Calculated properties

| crystal | symmetry | functional | bulk modulus [GPa] | experimental value |
|---|---|---|---|---|
| rhombohedral Ba12Zr9Mo2O36 | R-3m | DFT (r2SCAN) | 140 | - |
| tetragonal La3RuSbSiO2Br | P4/nmm | r²SCAN+rVV10 | 76 | - |
| orthorhombic RbTa2S4 | Pmmn | DFT (r2SCAN) | 55 | - |
| orthorhombic WMo3N4 | Cmc2_1 | DFT (r2SCAN) | 351 | - |
| Li2ZrN2 | P-3m1 | r²SCAN+D4 | 146 | - |
| rhombohedral Co5Ga2As2 | R-3m | DFT (r2SCAN) | 54 | - |
| monoclinic K4BaO(CN2)2 | C2/m | DFT (r2SCAN) | 43 | - |
| monoclinic Ba3C11O2 | C2/m | DFT (r2SCAN) | 82 | - |
| Ti(CO3)2 | P21/c | DFT (r2SCAN) | 29 | - |
| Y3Si | Pnma | DFT (r2SCAN) | 58 | - |
| monoclinic PtSi2 | P2_1/c | DFT (r2SCAN) | 153 | - |
| tetragonal RaAc11Sb4Te8 | P4/mmm | r²SCAN+rVV10 | 53 | - |
| pyrochlore Mn2In2O7 | - | DFT (r2SCAN) | 224 | bulk modulus 240 GPa (powder, high-pressure X-ray diffraction) |
| Hg3ZnBeSe5 | P1 | r²SCAN+rVV10 | 60 | - |
| rhombohedral Sc2Pd6B | R-3m | DFT (r2SCAN) | 166 | - |
| triclinic MnVW4Se12 | P1 | r²SCAN+rVV10 | 43 | - |
| hexagonal CuBe3CoO5 | P6_3mc | r²SCAN+U | 215 | - |
| cubic MgTaRu2 | Fm-3m | DFT (r2SCAN) | 213 | - |
| monoclinic Mg3Zn5Pt4O16 | Cm | DFT (r2SCAN) | 165 | - |
| Li7GaNb8O16 | P-3m1 | DFT (r2SCAN) | 157 | - |
| monoclinic Ti2Co2AlSi | P2_1/m | DFT (r2SCAN) | 140 | - |
| orthorhombic SrPtO3 | Pnma | DFT (r2SCAN) | 172 | - |
| tetragonal La3BeN3 | P4/mmm | DFT (r2SCAN) | 116 | - |
| orthorhombic MgGa3SnP5 | C222_1 | DFT (r2SCAN) | 77 | - |